Na3VSi4O11·H2O (P-1): theory against experiment

### Volume
| source | value | notes |
|---|---|---|
| r²SCAN+U | 11.82 Å³/atom | calculated |
| expt. | 11.95 Å³/atom | diffraction |